* YHSe in P-6m2: derived from a calculation of masses (PBEsol's bands fitted to HSE06's, without spin-orbit coupling) limited conduction-band DOS effective mass from HSE06 0.28 m_e
* NaSbS2 in R-3m: DFT-HSE06 theoretical minimum direct energy gap 1.75 eV [experimental value: NaSbS2 (alloy, Fm-3m): smallest direct gap = 2.0 eV (film, optical absorption)]
* CuLiS4 in Pna21: DFT-r2SCAN cell volume per atom 17.0 Å^3/atom
* GaInZnTe4 in I-4, start: r²SCAN: G₀W₀@r2SCAN G0W0-corrected r2SCAN minimum direct band gap 1.68 eV, smallest vertical gap minus band gap by single-shot GW on r2SCAN orbitals 0.00 eV